Simulation summary

When GeSnC2 [R3m] (uniaxial [0001] strain of +2.4%) is calculated with DFT (LDA), the DOS near EF (about ±0.2 eV) is 0.110 states/eV per atom.
We ran DFT-PBEsol on GeCSi6 [R3] (ε_biax = -1% in the (0001) plane) and found that its DOS near EF (about ±0.2 eV) is 0.140 states/eV per atom.
When ZrGa8 [I4/mmm] is calculated with AM05, the DOS near EF (about ±0.2 eV) is 0.568 states/eV per atom.
We ran BLYP on RuCoNiSi6 [P3m1] (P = 4.5 GPa) and found that its DOS near EF (about ±0.2 eV) is 0.341 states/eV per atom.
We ran PBE+SOC on In2O [Pn-3m] and found that its DOS near EF (about ±0.2 eV) is 0.510 states/eV per atom.
We ran DFT-PBEsol on CsCl-type ScRu and found that its DOS near EF (about ±0.2 eV) is 0.902 states/eV per atom, its ⟨vF⟩ is 5.301 10⁵ m/s and its m.p. is 1878 K. When it is measured, the melting point is 2473 K (B2).
We ran rev-vdW-DF2 on AlBCTe [P3m1] and found that its DOS near EF (about ±0.2 eV) is 0.282 states/eV per atom and its ⟨vF⟩ is 9.737 10⁵ m/s.
We ran rSCAN on LiPt6Pd [P4/mmm] and found that its DOS near EF (about ±0.2 eV) is 0.995 states/eV per atom.
When HfMoN2 [P-3m1] (uniaxial [1-100] strain of +1.5%) is calculated with optB88-vdW, the DOS near EF (about ±0.2 eV) is 0.342 states/eV per atom.
We ran DFT-PBEsol on TaGe [P63/mmc] and found that its DOS near EF (about ±0.2 eV) is 0.860 states/eV per atom.
We ran RPBE on NbMo5 [Cmmm] (ε_biax = +2% in the (001) plane) and found that its DOS near EF (about ±0.2 eV) is 0.549 states/eV per atom.
We ran DFT (LDA) on hexagonal NiSe [P63/mmc] and found that its DOS near EF (about ±0.2 eV) is 0.654 states/eV per atom.
When WRu4Ir [Amm2] (uniaxial [100] strain of -2.4%) is calculated with DFT-PBEsol, the DOS near EF (about ±0.2 eV) is 0.810 states/eV per atom, the E_strained − E_unstrained is 14.44 meV atom⁻¹ and the uniaxial stress (+ tensile, − compressive) is -14.00 GPa.
We ran SCAN on tetragonal SrRuO3 [I4/mcm] and found that its DOS near EF (about ±0.2 eV) is 0.242 states/eV per atom, its spin polarization around the Fermi energy is -97.01 % and its largest local spin magnetic moment μ_spin is 1.413 μ_B. Measurements on SrRuO3 (perovskite, Pnma) find an ordered moment of 1.4 μB (for Ru, neutron diffraction).
When L12 Ni3Fe is calculated with DFT-PBE, the DOS near EF (about ±0.2 eV) is 0.742 states/eV per atom, the spin polarization around the Fermi energy is -58.83 % and the largest local spin magnetic moment μ_spin is 2.958 μ_B. Experimentally, it has an ordered moment of 2.75 μB (for Fe, neutron diffraction).
When fcc La is calculated with WC, the DOS near EF (about ±0.2 eV) is 1.859 states/eV per atom, the ⟨vF⟩ is 4.324 10⁵ m/s and the energy relative to hcp is -34.30 meV atom⁻¹.
We ran PBE+D3 on InAlAsN [Pmm2] (+1.5% biaxial strain parallel to (001), zero out-of-plane strain) (remark: doubtful: the k-mesh, or the interpolation on it, may be too coarse) and found that its DOS near EF (about ±0.2 eV) is 0.278 states/eV per atom.
We ran DFT-PBEsol on HgBa2CuO4 [P4/mmm] and found that its DOS near EF (about ±0.2 eV) is 0.089 states/eV per atom.
We ran DFT-PBE on Ta3Nb2Ru5 [P2/m] ([001]–[010] shear strain: +4.5%) and found that its DOS near EF (about ±0.2 eV) is 0.611 states/eV per atom, its E_strained − E_unstrained is 10.05 meV atom⁻¹ and its σ_shear is 4.471 GPa.
We ran DFT-PBEsol on HfTiGe2 [Amm2] and found that its DOS near EF (about ±0.2 eV) is 0.448 states/eV per atom and its ⟨vF⟩ is 4.079 10⁵ m/s.
When PtGeAs [F-43m] is calculated with LDA (VWN), the DOS near EF (about ±0.2 eV) is 0.450 states/eV per atom and the ⟨vF⟩ is 7.841 10⁵ m/s.
We ran DFT-PBEsol on CoPtPd [P3m1] and found that its DOS near EF (about ±0.2 eV) is 1.054 states/eV per atom, its ⟨vF⟩ is 3.828 10⁵ m/s, its spin polarization around the Fermi energy is -63.63 % and its largest local spin magnetic moment μ_spin is 1.964 μ_B.
When Na2OsBr6 [Fm-3m] is calculated with WC, the DOS near EF (about ±0.2 eV) is 0.493 states/eV per atom, the spin polarization around the Fermi energy is -83.76 % and the largest local spin magnetic moment μ_spin is 1.147 μ_B.
When Ti2NbCN2 [Imm2] is calculated with DFT-PBEsol, the DOS near EF (about ±0.2 eV) is 0.366 states/eV per atom.